formula & symmetry & system & method & remark & result & lab value \\
\hline
V₂RuPt & Cmmm, No. 65 & - & SevenNet-0 (machine-learned potential) & - & Voigt–Reuss–Hill shear modulus 45.39 GPa; Hill Young's modulus EH 128.5 GPa; Poisson's ratio from the Hill-averaged bulk and shear moduli 0.415; vL (polycrystal) 5.160 km s⁻¹; transverse sound velocity vt of the polycrystalline aggregate 1.965 km s⁻¹; elastic Debye temperature θD 275.0 K & - \\
Y₂Ir₂Co & Immm, No. 71 & at 5 GPa & DFT (PBEsol) & - & D(E) averaged from about 0.2 eV below to about 0.2 eV above EF 1.045 states/eV per atom; spin polarisation near the Fermi level -44.45 %; maximum spin magnetic moment on a single atom 1.030 μB; MCA energy (positive for easy-axis anisotropy) 0.342 meV atom⁻¹; magnetocrystalline anisotropy energy per unit volume (positive values favor an easy axis) 3.025 MJ/m³; element-resolved orbital moment for the most magnetic element 0.103 μB & - \\
WTiIr2O8 & Cmm2 & -1% biaxial strain in the (100) plane & PET-OMat-S (machine-learned potential) & - & average volume per atom 11.1 Å³/atom & - \\
Cs₂InSb & P2₁/m, No. 11 & - & revTPSS & - & direction-averaged hole mass mh (harmonic mean) 1.222 m0 & - \\
Na2AgTl3S6 & C2/m & +1.5% biaxial strain in the (001) plane & hybrid DFT (HSE06) & - & calculated Eg^dir 1.047 eV; strain-induced change in total energy 3.137 meV atom⁻¹; mean in-plane normal stress in the tension-positive convention 1.520 GPa & - \\
BaNi₂Si & R3m, No. 160 & - & hybrid DFT (HSE06) & - & ΔHf -0.34 eV atom⁻¹ & - \\
lead telluride & P6₃/mmc, No. 194 & -1% uniaxial strain along [0001] & hybrid DFT (HSE06) & - & average volume per atom 35.1 Å³/atom & unstrained PbTe (Fm-3m): volume = 29.18 Å³/atom (diffraction) \\
Al₂GaP₂As & I4mm, No. 107 & - & OFR2 & - & D(E) averaged from about 0.2 eV below to about 0.2 eV above EF 0.433 states/eV per atom & - \\
Fe₂Pd₃Ni₃ & Pmmm, No. 47 & - & HISS & - & net magnetic moment μ 1.26 μB per atom & - \\
LaGa₂ & Fd3̄m, No. 227 & - & SevenNet-l3i5 (machine-learned potential) & - & incompressibility 57 GPa & - \\
Ti2WAl2 & C2/m & at 5 GPa & hybrid DFT (HSE06) & - & D(E) averaged from about 0.2 eV below to about 0.2 eV above EF 0.462 states/eV per atom & - \\
Ti₂ZnRh₅ & I4/mmm, No. 139 & - & PET-OMAD-S (machine-learned potential) & - & average volume per atom 13.7 Å³/atom & - \\
ordered Sn₀.₂Si₀.₈C & R3m, No. 160 & - & DFT (r2SCAN) & - & conduction-band effective mass 0.33 m0 & - \\
CsSrH₃ & Pm3̄m, No. 221 & - & SevenNet-0 (machine-learned potential) & without LO-TO splitting & highest phonon wavenumber at q = 0 (without LO–TO splitting) 916 cm⁻¹ & - \\
Ga2O3 & P63/mmc & - & LC-ωPBE & - & average volume per atom 10.0 Å³/atom & Ga2O3 (C2/m): volume = 10.44 Å³/atom (273 K, diffraction) \\
LaAgGa & P63/mmc & - & DFT (r2SCAN) & - & average volume per atom 24.2 Å³/atom & - \\
Ga₆AlN₃Sb₄ & Imm2, No. 44 & - & DFT (PBEsol) & - & average volume per atom 20.0 Å³/atom & - \\
W3MoS8 & Imm2 & - & rev-vdW-DF2 & doubtful & conduction-band effective mass 0.58 m0 & - \\
PtPdNi₂SiGe₃ & Pm, No. 6 & -0.8% uniaxial strain along [001] & optB88-vdW & - & average volume per atom 15.2 Å³/atom & - \\
ordered Mg₀.₂₅Cd₀.₇₅Se₀.₇₅Te₀.₂₅ & Pmm2, No. 25 & +0.5% biaxial strain in the (001) plane & DFT (r2SCAN) & doubtful: the average over energy may be far from the value at the Fermi level itself, and can even change the other way & D(E) averaged from about 0.2 eV below to about 0.2 eV above EF 0.107 states/eV per atom & - \\
CsLaSn2O6 & P4/mmm & - & DFT (r2SCAN) & - & lattice constant a 4.123 Å; lattice parameter c 8.222 Å; D_calc 7.190 g cm⁻³; average nearest-neighbor distance ⟨dNN⟩ 2.217 Å & - \\
C₆H₆Ga₂F₂O₄ & P1̄, No. 2 & - & rVV10 & - & conduction-band effective mass 1.22 m0 & - \\
Sr₆N₂BiP & Fm3̄m, No. 225 & - & DFT (PBEsol) & doubtful: the gap is so narrow that the bands may be inverted & conduction-band effective mass 0.20 m0 & - \\
ordered Ga₀.₅Al₀.₅P & C2/m, No. 12 & - & PET-OMAD-S+D3(BJ) (machine-learned potential) & - & Voigt–Reuss–Hill shear modulus 39.11 GPa; Hill Young's modulus EH 100.6 GPa; Poisson's ratio from the Hill-averaged bulk and shear moduli 0.286; empirical-model Hv 5.906 GPa; vL (polycrystal) 6.279 km s⁻¹; transverse sound velocity vt of the polycrystalline aggregate 3.439 km s⁻¹ & - \\